First-principles data

MnP-type PdSi (Pnma) by PBEsol -> atomic volume 14.5 Å^3/atom [experiment: volume = 14.51 Å³/atom (diffraction)]
rock-salt ClLi (No. 225), Pb$_{\mathrm{Li}}$, 1 out of 16 by LDA -> total magnetization of the cell 1 μB, largest local magnetic moment (spin contribution) 0.194 μB